DFT results

We ran HSE06 on $\mathrm{P_{Se}}$ (next to 2 Bi, 1 La and 3 Li) in monoclinic Li$_2$LaBiSe$_4$ [No. 10] (1 in 16) and found that its calculated widest gap in the density of states around E$_F$ is 1.775 eV and its calculated electronic gap between occupied and empty levels is 0.000 eV.
We ran r2SCAN on a thin (11$\bar{2}$0)-oriented layer of IrRhZn$_4$Si$_2$ (about 8 Å thick, with Ru for the outermost Ir) and found that its work function Φ is 4.81 eV.
We ran HSE06 on a (11$\bar{2}$0)-oriented surface of rhombohedral InSbSnS [No. 160] (9.5 Å film) and found that its valence band maximum below the vacuum level is 4.95 eV.
We ran MACE-MPA-0 (machine-learned potential) on the (010) surface of Sr3Au2Ga4 [C2/m] (9.0 Å film) and found that its surface formation energy is 0.75 J m-2.
When a thin (101)-oriented layer of Sc$_3$PdGa$_2$ (about 9 Å thick ({310} on the underlying cubic axes)) is calculated with MS-PBEl, the work function Φ is 3.48 eV.
When a (001)-oriented surface of monoclinic SnGe$_5$ [No. 11] (10.1 Å film, hydrogen-capped) is calculated with LDA, the density of electronic states g(E) within roughly 0.2 eV on either side of the Fermi level is 0.023 states/eV per atom.
We ran AM05 on a (110)-oriented surface of tetragonal HfZr$_2$Zn$_3$ [No. 123] (9.3 Å film) and found that its work function Φ is 3.38 eV.
We ran HSE06 on $\mathrm{Te_{Sb}}$ in orthorhombic Sr$_2$ZnSb$_2$ [No. 72] (1 in 12) and found that its calculated widest gap in the density of states around E$_F$ is 0.425 eV and its calculated electronic gap between occupied and empty levels is 0.000 eV.
We ran r2SCAN+SOC on the (001) surface of BiInS3 [Pnma] (6.5 Å film) and found that its calculated band gap E$_g$ is 1.84 eV. Experimentally, BiInS3 (Pnma) has a band gap of 1.3 eV (film, 500 nm, optical absorption).
We ran HSE06 on S substituting for Se in Ni3Bi2Se2 [I213] (1 in 8) (remark: doubtful: it includes the strain energy of another functional's geometry) and found that its ΔE$_{sub}$ is -0.24 eV.
We ran SevenNet-l3i5 (machine-learned potential) on Ta4NbGe3 [I4/mcm] and found that its bulk modulus is 193 GPa.
When a (001)-oriented surface of monoclinic VMo$_2$ [No. 12] (4.4 Å film) is calculated with r2SCAN+rVV10, the surface formation energy is 3.31 J m-2.
We ran PBEsol on a (010)-oriented surface of orthorhombic HfCo$_6$Zn$_5$ [No. 65] (6.1 Å film) and found that its density of electronic states g(E) within roughly 0.2 eV on either side of the Fermi level is 1.271 states/eV per atom, its spin polarization ratio near the Fermi energy is -62.61 % and its maximum local spin moment is 0.757 μB.
When the (010) surface of BiAs3Se6 [P21/m] (5.7 Å film) is calculated with HSE06 (remark: doubtful: it includes the strain energy of another functional's geometry), the surface formation energy is 0.27 J m-2.
We ran r2SCAN on the (100) surface of BaRh2Zn2 [I4/mmm] (9.0 Å film) and found that its density of electronic states g(E) within roughly 0.2 eV on either side of the Fermi level is 0.579 states/eV per atom.
When a (100)-oriented surface of monoclinic Na$_5$H$_4$F [No. 12] (9.7 Å film) is calculated with HSE06, the valence band maximum below the vacuum level is 4.47 eV.
We ran PBEsol on $\mathrm{Ir_{Ru}}$ in orthorhombic Y$_3$RuO$_7$ [No. 20] (1 in 4) (remark: not the ground state; doubtful) and found that its maximum local spin moment is 1.624 μB.
When a (100)-oriented surface of monoclinic CaBiS$_2$Cl [No. 12] (19.7 Å film) is calculated with WC, the electron affinity χ is 4.12 eV.
We ran BLYP on a (110)-oriented surface of tetragonal YTi$_2$Ru$_3$ [No. 123] (6.6 Å film) and found that its work function Φ is 3.30 eV.
When a (11$\bar{2}$0)-oriented surface of trigonal Ti$_3$Pt$_2$NiGe$_3$ [No. 156] (6.2 Å film) is calculated with LDA, the work function Φ is 4.26 eV.
When vanadium on the Ge site in thortveitite-type scandium pyrogermanate [No. 12] (1 in 6) is calculated with HSE06, the ΔE$_{sub}$ is -2.47 eV.
When trigonal LaCu$_2$P$_2$ [No. 164] is calculated with PET-OMAD-S (machine-learned potential), the lowest optical phonon frequency at Γ (imaginary shown as negative) is 85.86 cm-1.
We ran HISS on a (001)-oriented surface of orthorhombic CsBeF$_3$ [No. 19] (12.9 Å film) and found that its calculated band gap E$_g$ is 9.16 eV.
We ran LDA on $\mathrm{Te_{Se}}$ (next to 1 Ag, 2 Sc and 1 Zr) in orthorhombic ScAgZrSe$_4$ [No. 74] (1 in 32) (remark: doubtful: it includes the strain energy of another functional's geometry) and found that its ΔE$_{sub}$ is 0.82 eV.
When monoclinic Zr$_8$CN$_2$ [No. 12] is calculated with PET-OMAD-S (machine-learned potential) (remark: without LO-TO splitting), the highest optical phonon frequency at Γ is 613 cm-1.
When cubic Ba$_2$TiNbO$_6$ [No. 225] is calculated with LDA (remark: doubtful), the density of electronic states g(E) within roughly 0.4 eV on either side of the Fermi level is 0.201 states/eV per atom.
When tetragonal CaPd$_4$Sn$_2$ [No. 140] is calculated with HSE06, the density of electronic states g(E) within roughly 0.4 eV on either side of the Fermi level is 0.319 states/eV per atom.
We ran HSE06 on $\mathrm{Sr_{Ca}}$ (next to 4 Ca and 12 Pt) in monoclinic Ca$_3$LaPt$_8$ [No. 8] (1 in 9) and found that its density of electronic states g(E) within roughly 0.4 eV on either side of the Fermi level is 0.506 states/eV per atom.
When a 2D slab of trigonal RhPCl$_2$ [No. 156] (1 layer) is calculated with HSE06+D3, the average nearest-neighbor distance is 2.200 Å, the vertical height h between the lowest and highest atoms is 4.588 Å and the a is 3.472 Å.
When a (010)-oriented surface of monoclinic Sr$_6$S$_5$Se [No. 12] (6.4 Å film) is calculated with v2-sregTM, the valence band maximum below the vacuum level is 3.80 eV.
We ran PBEsol on $\mathrm{Se_{Tl}}^{0}$ in tetragonal Ni$_2$TlSe$_2$ [No. 139] (25-atom cell) and found that its density of electronic states g(E) within roughly 0.4 eV on either side of the Fermi level is 0.897 states/eV per atom.
We ran HSE06 on $\mathrm{P_{N}}$ in tetragonal CrNbCN [No. 123] (1 in 8) and found that its density of electronic states g(E) within roughly 0.4 eV on either side of the Fermi level is 0.276 states/eV per atom, its total spin magnetic moment of the cell is 0.000 μB and its maximum local spin moment is 2.793 μB.